1. D023 HfAl3 [I4/mmm], -1% uniaxial strain along [001]: GGA-PBEsol lattice constant a 3.975 Å, lattice constant c 16.89 Å, density 6.457 g/cm³, mean distance to the nearest neighbour 2.811 Å, shortest distance from Hf to its first shell of neighbours 2.812 Å, longest distance from Hf to its first shell of neighbours 2.970 Å [expt.: unstrained HfAl3 (I4/mmm): a = 3.99, c = 17.15 Å (X-ray diffraction), density = 6.31 g/cm³ (X-ray)]
2. rhombohedral Ge1 Si3 [R3m, No. 160], biaxially strained by -2.4% in the (0001) plane: GGA-PBEsol lattice constant a 3.795 Å, lattice constant c 19.25 Å, density 3.255 g/cm³, mean distance to the nearest neighbour 2.342 Å, shortest distance from Si to its first shell of neighbours 2.333 Å, longest distance from Si to its first shell of neighbours 2.402 Å